First-principles data

Within evGW@r²SCAN, barium zinc sulfide (Ba$_{2}$ZnS$_{3}$) (Pnma) is found to have a computed band gap of 3.55 eV. As measured, Ba2ZnS3 (Pnma) has a band gap of 3.18 eV (powder, optical absorption spectrum).
B11 TiAu (P4/nmm) (+3% biaxial strain in the (110) plane, other dimensions held) was studied in r2SCAN, where its nearest-neighbor distance averaged over all atoms equals 2.735 Å, its shortest Ti–X distance (X in the first shell) equals 2.735 Å and its distance from titanium to the furthest atom in its first coordination sphere equals 3.378 Å.
intermetallic TiPd$_{3}$ (Pmmn) ((001) biaxial strain, ε = +3%) was studied in LAK, where its computed band gap equals 0.00 eV.
Within r2SCAN, Sn$_{5}$S$_{2}$SeTe$_{2}$ (C2/m) is found to have a V/N of 28.1 A^3/atom.